Simulation summary

| Compound | Space group | Theory | Calculated smallest direct gap [eV] | measured |
|---|---|---|---|---|
| trigonal SnO₂ | P3₁21 | HSEsol | 3.276 | SnO2 (rutile, P42/mnm): band gap = 3.8 eV (powder, UV-vis-NIR diffuse reflectance) |
| monoclinic In₂GeSiO₇ | Cm | HSE06@PBE | 4.349 | - |
| cubic RbSnBr₃ | Pm3̄m | DFT-PBE | 0.569 | - |
| Li2PbHfSe4 | Pmm2 | DFT-PBE | 0.618 | - |